magnesium thioindate in Fd-3m, non-spin-polarized by r²SCAN => density ρ 4.03 g cm⁻³, E_coh per atom 3.66 eV atom⁻¹ [expt.: MgIn2S4 (spinel, Fd-3m): density = 4.132 g/cm³ (X-ray density)]
Y4Fe3O12 in C2 by r2SCAN+U => computed electronic band gap 0.6 eV
NiBe3 in I4/mmm by r²SCAN => density ρ 4.26 g cm⁻³, E_coh per atom 4.30 eV atom⁻¹, density of states at the Fermi energy 0.23 per eV per atom
Cs2AgAuCl6 in I4/mmm by r2SCAN+rVV10 => density ρ 4.57 g cm⁻³, ΔE vs. competing phases -16 meV per atom, E_coh per atom 3.02 eV atom⁻¹
rocksalt chromium mononitride by r²SCAN => maximum local magnetic moment 2.31 μ_B, spin polarization ratio at the Fermi energy (absolute value) 0.0 % [expt.: ordered moment = 2.4 μB (for Cr, in the orthorhombic phase below the Néel point, by neutron diffraction)]
phosphonitrile chloride in P41 by HSE06 => computed direct gap Eg^dir 6.00 eV
thallium hexachlorohafnate in Fm-3m by HSE06 => computed direct gap Eg^dir 5.25 eV
BaBe3O4 in P6322 by r²SCAN => net spin moment 0.0 μ_B/atom
Ra2CrWO6 in C2/m by r2SCAN+U+rVV10 => volume per atom 14 A^3/atom
SmZnGa3 in I-4m2 by r²SCAN => volume per atom 19 A^3/atom
Be2AsI in C2/m by HSE06 => computed direct gap Eg^dir 2.79 eV
HfAuSi in Pnma by r²SCAN => computed electronic band gap 0.0 eV
SrSnN2 in I-42d by r2SCAN+rVV10 => net spin moment 0.0 μ_B/atom
AgNiCrF6 in F-43m by r2SCAN+U => heat of formation -2.4 eV atom⁻¹
K2SnF6 in P42/mnm by GGA-PBE => density ρ 2.86 g cm⁻³, E_coh per atom 4.06 eV atom⁻¹
Cs3Au2Cl in Cmcm by r2SCAN+rVV10 => heat of formation -1.0 eV atom⁻¹
Cu2PtCl6 in C2/m by r2SCAN+rVV10 => heat of formation -0.7 eV atom⁻¹
Li4BeAs2 in R3m by r²SCAN => heat of formation -0.6 eV atom⁻¹
MgSiF6 in I4/m by r2SCAN0 => net spin moment 0.0 μ_B/atom
Ba2LaRuO6 in R-3 by r²SCAN => computed direct gap Eg^dir 1.31 eV
Mn3Sb2As in Cmcm by r²SCAN => net spin moment 1.9 μ_B/atom
LiPt in P-6m2 by GGA-PBE => net spin moment 0.0 μ_B/atom
NaNi3O6 in Cm by r2SCAN+U => density ρ 4.26 g cm⁻³, ΔE vs. competing phases 37 meV per atom
C5H7S2Cl in P21/m by r2SCAN+D4 => net spin moment 0.0 μ_B/atom